Computed values

* In3Ga4P5As2 in Cm, neutral F interstitial, 42-atom cell: HSE06 hybrid DFT (remark: doubtful) calculated widest band gap in the vicinity of the Fermi level 1.001 eV, total spin moment per cell 0.000 Bohr magnetons, highest spin magnetic moment among all atomic sites 0.000 Bohr magnetons
* Ag3CuZn12 in P4/mmm, Cd substituting for Zn (site 2 of 5), 8.33% Cd: HISS density of states within about 0.4 eV of the Fermi energy 0.222 states/eV per atom
* CuCoNiS4 in Imma: DFT-LDA density of states within about 0.4 eV of the Fermi energy 0.497 states/eV per atom
* MgY3N in Pm-3m, neutral N vacancy defect, 40-atom cell: DFT (PBEsol) density of states within about 0.4 eV of the Fermi energy 0.932 states/eV per atom
* AuIn2 in P31m, Ag replacing Au (site 1 of 2), 1 in 9: DFT (PBEsol) density of states within about 0.4 eV of the Fermi energy 0.415 states/eV per atom
* Mg2SiO4 in Fd-3m, Sc replacing Mg, 1 in 8: DD-r2SCANH calculated widest band gap in the vicinity of the Fermi level 5.152 eV, calculated highest occupied to lowest unoccupied eigenvalue gap 3.241 eV, total spin moment per cell 1 Bohr magnetons, highest spin magnetic moment among all atomic sites 0.519 Bohr magnetons; vs observed: undoped Mg2SiO4 (forsterite, Pnma): band gap = 8.8 eV
* Ta5Mo2 in R-3m, (0001) surface, 6.5 Å film: r2SCAN meta-GGA vacuum work function 3.64 eV
* AgBC4N4 in P-43m, Na substituting for Ag, 1 in 4: HSE06 hybrid DFT calculated widest band gap in the vicinity of the Fermi level 6.119 eV, calculated highest occupied to lowest unoccupied eigenvalue gap 6.119 eV
* YGaI2Cl2 in P-1: rVV10 volume per atom 35.2 Å³/atom
* CdSnZn2Te4 in C2/m, (100) surface plane, 20.5 Å film: HSE06 hybrid DFT (remark: doubtful: it includes the strain energy of another functional's geometry) E_surf 0.17 J/m²
* Nb4W3 in Cm: PET-OMAD-S (machine-learned potential) volume per atom 16.7 Å³/atom
* CaCoGa4 in Cmcm, Ge replacing Ga (4-fold site), 3.12% Ge: DFT (PBEsol) density of states within about 0.4 eV of the Fermi energy 0.496 states/eV per atom
* Cd5SeTe4 in Cm, Cl replacing Te (site 2 of 2), 1 in 12: HSE06 hybrid DFT calculated widest band gap in the vicinity of the Fermi level 1.211 eV, calculated highest occupied to lowest unoccupied eigenvalue gap 0.000 eV; vs observed: undoped Cd5SeTe4 (alloy, F-43m): band gap = 1.43 eV (photoluminescence)
* Mo3S5Se in P3m1, neutral Se-on-S antisite (site 1 of 5), 36-atom cell, from the pure elements: TM (remark: doubtful: it includes the strain energy of another functional's geometry) formation energy E_f 0.36 eV
* HfZrCN in I-4m2, B replacing C, 1 in 8: HSE06 hybrid DFT density of states within about 0.4 eV of the Fermi energy 0.200 states/eV per atom
* AgGaTe2 in R3m, neutral Te-on-Ga antisite, 28-atom cell: r2SCAN meta-GGA (remark: doubtful: the average over energy may be far from the value at the Fermi level itself, and can even change the other way) density of states within about 0.4 eV of the Fermi energy 0.216 states/eV per atom